Within HSE06, Li3AlSe3 (space group P2221) is found to have a computed Eg^dir of 3.80 eV.
Within r2SCAN+rVV10, an Al2Pt2RaLi(0001) slab (space group P-3m1) is found to have an electron work function of 1.88 eV.
Nb3F7 (space group P-6) was studied in r²SCAN, where its heat of formation equals -2.66 eV atom⁻¹.
Within RPBE, a Pt3PaGe(001) slab (space group P4mm) is found to have a ΔE_C (RPBE) of 3.03 eV.
Sc4C2PI (space group R-3m) was studied in r2SCAN+rVV10, for its lowest face, where its WF equals 4.15 eV.
Within r²SCAN, Sn2Pt6P (space group P-62m) is found to have an atomic volume of 16.4 Å³ per atom.
Within r²SCAN, Nb2KSe4 (space group P-3m1) is found to have a net magnetization of 0.00 μ_B/atom.
Within HSE06, beta-MnO2 (space group P42/mnm) is found to have a computed Eg^dir of 2.15 eV. Experiment gives it a band gap of 0.26 eV (powder).
Within r²SCAN, SnBa3H5 (space group R-3m) is found to have a ρ of 4.16 g cm⁻³, a decomposition energy ΔEd (compound minus competing phases) of 41 meV atom⁻¹, a cohesive energy Ec of 2.94 eV atom⁻¹ and a total density of states (TDOS) at EF of 0.05 per eV per atom.
VBO4 (space group I-4) was studied in HSE06, where its computed Eg^dir equals 4.55 eV.
Within r2SCAN+rVV10, Bi2Mg2Ba2O (space group I4/mmm) is found to have a net magnetization of 0.00 μ_B/atom.
Within r²SCAN, Cu2HfP2 (space group P-3m1) is found to have a computed Eg of 0.00 eV.